Simulation summary

With HSE06, we obtain for Ba₂Ca₂SbAsO (space group I4mm) a computed smallest direct band-gap energy Eg,dir of 0.98 eV, a computed SOC-corrected band gap of 0.79 eV and a computed smallest same-k valence-to-conduction gap with SOC of 0.79 eV.
With HSE06, we obtain for Na3Ac2USe6 (space group C2/m) a computed smallest direct band-gap energy Eg,dir of 1.11 eV.
Calculations on Ca2Ir2O7 (space group Fd-3m) with HSE06 yield a computed smallest direct band-gap energy Eg,dir of 0.29 eV.
With HSE06, we obtain for Ba₃Si₄P₆ (space group P2₁/m) a computed smallest direct band-gap energy Eg,dir of 1.08 eV and a computed SOC-corrected band gap of 1.08 eV.
With r2SCAN+U+rVV10, we obtain for Na₄FeCl₆F (space group F4̄3m) a computed smallest direct band-gap energy Eg,dir of 2.42 eV.
With HSE06, we obtain for Na₂Y₃AgSe₆ (space group C2/m) a computed smallest direct band-gap energy Eg,dir of 2.77 eV and a computed SOC-corrected band gap of 2.50 eV.
Calculations on Rb₃In₂I₅ (space group C2/m) with r2SCAN+rVV10 yield a computed smallest direct band-gap energy Eg,dir of 2.68 eV and a computed SOC-corrected band gap of 2.53 eV.
With HSE06, we obtain for Ra₂NF (space group R3̄m) a computed smallest direct band-gap energy Eg,dir of 1.75 eV, a computed SOC-corrected band gap of 1.61 eV and a computed smallest same-k valence-to-conduction gap with SOC of 1.68 eV.
With r2SCAN+rVV10, we obtain for Pb2Cu3O2(NO3)2(SeO3)2 (space group Cmc21) a computed smallest direct band-gap energy Eg,dir of 1.96 eV and a computed SOC-corrected band gap of 1.17 eV.
With HSE06, we obtain for Cu₂CdSnTe₃Se (space group Cm) a computed smallest direct band-gap energy Eg,dir of 0.65 eV, a computed SOC-corrected band gap of 0.49 eV and a computed smallest same-k valence-to-conduction gap with SOC of 0.49 eV.
With HSE06, we obtain for TlZnInF₆ (space group Imma) a computed smallest direct band-gap energy Eg,dir of 6.03 eV, a computed SOC-corrected band gap of 5.64 eV and a computed smallest same-k valence-to-conduction gap with SOC of 5.74 eV.
Calculations on ordered Cd₀.₂₅Zn₀.₇₅Se (space group P4̄m2) with GW (G0W0@r2SCAN) yield a computed smallest direct band-gap energy Eg,dir of 2.36 eV, a quasiparticle renormalization factor Z at the VBM of 0.78, a quasiparticle residue at the bottom of the conduction band of 0.81, a computed SOC-corrected band gap of 2.24 eV and a computed smallest same-k valence-to-conduction gap with SOC of 2.24 eV. As measured, Cd0.25Zn0.75Se (alloy, F-43m) has a band gap of 2.46 eV (film, 15 K, photoluminescence).
With HSE06, we obtain for SrYNiSe3 (space group C2/m) a computed smallest direct band-gap energy Eg,dir of 1.43 eV.
Calculations on K2CdSeS (space group P21/m) with HSE06 yield a computed smallest direct band-gap energy Eg,dir of 2.46 eV and a computed SOC-corrected band gap of 2.46 eV.
Calculations on Rb₂GeBr₂Cl₄ (space group I4/mmm) with HSE06 yield a computed smallest direct band-gap energy Eg,dir of 2.49 eV, a computed SOC-corrected band gap of 2.38 eV and a computed smallest same-k valence-to-conduction gap with SOC of 2.38 eV.
Calculations on LiCuO (space group I4/mmm) with HSE06 yield a computed smallest direct band-gap energy Eg,dir of 2.99 eV and a computed SOC-corrected band gap of 2.28 eV.
With HSE06, we obtain for K₂EuP₄O₁₂ (space group I4̄) a computed smallest direct band-gap energy Eg,dir of 2.83 eV.
With HSE06, we obtain for GaPaCl₅ (space group C2/c) a computed smallest direct band-gap energy Eg,dir of 3.29 eV.
Calculations on SrMgCu₂H₆ (space group C2/c) with r²SCAN yield a computed smallest direct band-gap energy Eg,dir of 1.48 eV.
Calculations on PbS (space group Pnma) with GW (G0W0@r2SCAN) yield a computed smallest direct band-gap energy Eg,dir of 1.85 eV, a quasiparticle renormalization factor Z at the VBM of 0.76, a quasiparticle residue at the bottom of the conduction band of 0.80, a computed SOC-corrected band gap of 1.41 eV and a computed smallest same-k valence-to-conduction gap with SOC of 1.41 eV. In the lab, PbS (Fm-3m) shows a band gap of 0.4 eV (bulk). In the lab, PbS (rocksalt, Fm-3m) shows a smallest direct gap of 0.41 eV (300 K, direct).
With HSE06, we obtain for Tl2ScInO6 (space group R3) a computed smallest direct band-gap energy Eg,dir of 2.10 eV, a computed SOC-corrected band gap of 2.08 eV and a computed smallest same-k valence-to-conduction gap with SOC of 2.08 eV.
With HSE06, we obtain for Cs₂TlMoF₆ (space group Fm3̄m) a computed smallest direct band-gap energy Eg,dir of 3.93 eV.
Calculations on C15H7NO3S (space group P-1) with HSE06 yield a computed smallest direct band-gap energy Eg,dir of 2.51 eV and a computed SOC-corrected band gap of 2.46 eV.
With HSE06, we obtain for CdZnGeSe₄ (space group I4̄) a computed smallest direct band-gap energy Eg,dir of 1.86 eV, a computed SOC-corrected band gap of 1.72 eV and a computed smallest same-k valence-to-conduction gap with SOC of 1.72 eV.